Crystal; Space group; Case; Method; Theoretical energy gap [eV]; experiment
1T-ZrS2; P-3m1; on the r2SCAN+rVV10 structure; G₀W₀@r²SCAN, plus r²SCAN's shift by spin-orbit coupling; 1.9; band gap 1.82 eV
CuInTe2; I-42d; -; DFT (PBEsol); 0.0; band gap 0.95 eV (chalcopyrite, 298 K)
CsTa3O6(SeO3)2; P-3m1; -; LAK; 3.3; -
ZnSc2S4; Fd-3m; -; r²SCANh; 1.6; band gap 2.1 eV (spinel)
calcite CaCO3; R-3c; -; HSEsol; 7.1; -
CdMoTeO6; P-421m; on the r2SCAN+rVV10 structure; G₀W₀@r²SCAN, plus r²SCAN's shift by spin-orbit coupling; 5.0; band gap 3.59 eV (tetragonal)
Tl2Hg3Se4; C2/c; -; PBE0; 2.7; optical gap 1.57 eV (at an unstated temperature)
Bi3(TeO6)(BO3); P63; on the r2SCAN structure; G₀W₀@HSE06; 4.8; -
inyoite (CaB3O3(OH)5·4H2O); -; -; PBE0; 7.6; -
CsAg5Te3; P42/mnm; -; r2SCAN meta-GGA; 0.2; -
NbF5; C2/m; -; r2SCAN meta-GGA; 5.5; -
Cs2Cd3Te4; Ibam; on the r2SCAN+rVV10 structure; HSE06 with spin-orbit coupling; 2.2; band gap 2.45 eV (single crystal, direct, undoped)
cerussite (PbCO3); Pnma; -; HSE06 hybrid DFT; 4.8; band gap 4.4 eV
Cs3Bi2Br9; P-3m1; -; r²SCAN0; 4.1; optical gap 2.66 eV (powder, diffuse reflectance)
rhombohedral perovskite LaAlO3; -; -; HSE06+D3; 5.4; band gap 5.6 eV (perovskite)
MnP-type IrSi; Pnma; -; HSE06, corrected for spin-orbit coupling; 0.0; -